First-principles data

* Ag6AuPd [P4/mmm]: LAK atomic volume 18.9 Å3/atom
* zinc-blende InSb [F-43m]: DFT-PBEsol atomic volume 34.7 Å3/atom; vs measured: volume 33.85 Å³/atom (diffraction)
* CoFe [Cm], +2.4% uniaxial strain along [100]: MACE-MPA-0 (machine-learned potential) atomic volume 11.7 Å3/atom; vs measured: unstrained CoFe (Pm-3m): volume 11.66 Å³/atom (diffraction)
* InGa2N3 [P63mc], +2% uniaxial strain along [11-20]: GFN1-xTB (tight binding) atomic volume 14.4 Å3/atom
* YSnSbS4 [I-4m2]: PET-OMAD-S (machine-learned potential) atomic volume 24.0 Å3/atom
* ordered NbAs0.125P0.875 [C2]: DFT-PBE atomic volume 16.2 Å3/atom
* Cd3Se2Te [P63mc]: DFT-r2SCAN atomic volume 31.0 Å3/atom
* Cu2Cl3 [R-3c]: DFT-PBEsol atomic volume 18.0 Å3/atom
* InAlS3 [Cm], -2% uniaxial strain along [010]: CHGNet 0.3.0+D3(BJ) (machine-learned potential) atomic volume 20.2 Å3/atom
* wurtzite InN [P63mc]: DFT-r2SCAN atomic volume 15.6 Å3/atom; vs measured: volume 15.39 Å³/atom (diffraction)
* beta-tridymite silica: DFT-PBE atomic volume 17.3 Å3/atom; vs measured: volume 15.23 Å³/atom (diffraction)
* AgLiS2 [Pnnm], ε_[001] = +0.75%, uniaxial: DFT-PBEsol atomic volume 18.0 Å3/atom
* WMo3S6Se2 [P3m1], +1% biaxial strain in the (0001) plane: PBE+D3(BJ) atomic volume 18.1 Å3/atom
* MoWNbC3 [P-6m2], P-6m2 chemical order, 0% hetero-pairs: DFT-PBEsol atomic volume 10.5 Å3/atom
* wurtzite ZnO [P63mc], -1.6% uniaxial strain along [1-100]: MACE-MPA-0 (machine-learned potential) atomic volume 12.4 Å3/atom; vs measured: unstrained ZnO (P63mc): volume 11.80 Å³/atom (diffraction)
* Ba2SbNbO6 [Amm2]: DFT-PBEsol atomic volume 14.8 Å3/atom